Simulation summary

| compound | symmetry | system | theory | remark | result | experiment |
|---|---|---|---|---|---|---|
| SnGeO2 | Cmc21, no. 36 | - | rev-vdW-DF2 | - | direction-averaged hole mass mh (harmonic mean) 1.008 mₑ | - |
| HfV3O8 (hafnium vanadium oxide) | Pm, no. 6 | - | DFT-PBEsol | - | electronic DOS in a window of about ±0.4 eV centered on the Fermi energy 0.339 states/eV per atom; spin polarization around the Fermi energy 82.17 % | - |
| CuGeSeTe | P4/mmm, no. 123 | - | PET-OMat-S (machine-learned potential) | - | C44 20.02 GPa; νH 0.315; polycrystalline longitudinal sound velocity 3.913 km s⁻¹; S-wave velocity of the polycrystalline material 2.034 km s⁻¹; Debye temperature (elastic) 243.5 K | - |
| InBi intermetallic | Immm, no. 71 | - | DFT (LDA) | - | volume per atom 28.3 Å^3/atom | InBi (P4/nmm): volume = 29.88 Å³/atom (diffraction) |
| GaSb (gallium antimonide) | P63mc, no. 186 | at the lattice parameters of InSb | PET-OMat-S+D3(BJ) (machine-learned potential) | - | frequency of the lowest Γ-point optical mode (negative values denote imaginary frequencies) 46.03 cm⁻¹ | - |
| LaYAl2O6 | I-42m | - | HSE06@PBE | - | computed minimum vertical band gap 5.462 eV | - |
| Hf2Sn2S7Se | Cm, no. 8 | +1% uniaxial deformation along [001] | hybrid DFT (HSE06) | - | computed minimum vertical band gap 0.950 eV | - |
| LaLuAl2O6 | R32 | +2.4% biaxial strain in the (0001) plane, other dimensions held | DFT-PBEsol | - | mean nearest-neighbor separation 2.005 Å; d_min(La–first shell) 2.392 Å; longest La bond length in the first coordination shell 2.392 Å | - |
| AgSn | P3m1 | - | r²SCAN+D3(BJ) | - | Fermi-surface average of vF 11.63 10⁵ m/s | - |
| AlN (aluminum nitride) | - | (0001) plane strained biaxially by -0.75% | DFT (r2SCAN) | - | energy relative to the unstrained structure 1.821 meV atom⁻¹; mean in-plane stress σ∥ (positive = tensile) -3.784 GPa | - |
| GaAl4P5 (gallium aluminum phosphide) | Imm2, no. 44 | +0.5% uniaxial deformation along [010] | PBE0@PBE | - | computed minimum vertical band gap 2.946 eV | - |
| InGe2TaO6 | Fm-3m, no. 225 | - | MACE-MPA-0 (machine-learned potential) | - | formation enthalpy -1.59 eV per atom | - |
| NiAs-type PtBi | - | at 4.5 GPa | rev-vdW-DF2 | - | volume per atom 23.1 Å^3/atom | PtBi (P63/mmc) at ambient pressure: volume = 22.13 Å³/atom (diffraction) |
| CoNi3Si4 (cobalt nickel silicide) | Pm, no. 6 | - | GFN1-xTB (tight binding) | doubtful: it relaxed to a cell whose proportions differ from the given one's by over 8% | volume per atom 13.3 Å^3/atom | - |
| VPtS2Se2 | P3m1 | - | PBE+D3(BJ) | - | electronic DOS in a window of about ±0.2 eV centered on the Fermi energy 0.480 states/eV per atom; spin polarization around the Fermi energy 67.87 %; maximum atom-resolved spin moment 1.314 Bohr magnetons | - |
| Al6Se5S | - | two-dimensional crystal, biaxial in-plane strain ε = +2% | DFT (LDA) | - | E_vac − E_CBM 4.01 eV | - |
| Hf3TiS8 (hafnium titanium sulfide) | I-42m, no. 121 | at 3 GPa | DFT-PBEsol | - | a 6.045 Å; c-axis lattice parameter 12.51 Å; crystal density 6.099 g/cm³; mean nearest-neighbor separation 2.411 Å; d_min(Hf–first shell) 2.473 Å; longest Hf bond length in the first coordination shell 2.621 Å | - |
| MnFeNi intermetallic | P3m1, no. 156 | - | PET-OMat-S (machine-learned potential) | - | formation enthalpy 0.04 eV per atom | - |
| SrSc2TiO6 | R3 | - | MACE-MPA-0 (machine-learned potential) | - | G_VRH 60.90 GPa; Hill-averaged Young's modulus 159.1 GPa; C11 247.4 GPa; C12 111.9 GPa; C13 77.70 GPa; C33 212.8 GPa | - |
| WMo3O12 | Pm | - | rev-vdW-DF2 | - | computed minimum vertical band gap 2.245 eV | - |
| GeSb2S4 | - | two-dimensional crystal | DFT (LDA) | doubtful | IP 6.25 eV | - |
| Ni6BSi2 | P-62m, no. 189 | - | SevenNet-0 (machine-learned potential) | - | formation enthalpy -0.49 eV per atom | - |
| RuRhGa2 intermetallic | Fm-3m, no. 225 | at the lattice parameters of RuCoGa2 | DFT-PBEsol | - | mean nearest-neighbor separation 2.532 Å; average nearest-neighbor distance at the 8-coordinate Rh site 2.532 Å | - |
| Cd3Zn3SSe5 | P3m1 | - | DFT-PBEsol | - | computed minimum vertical band gap 0.567 eV | - |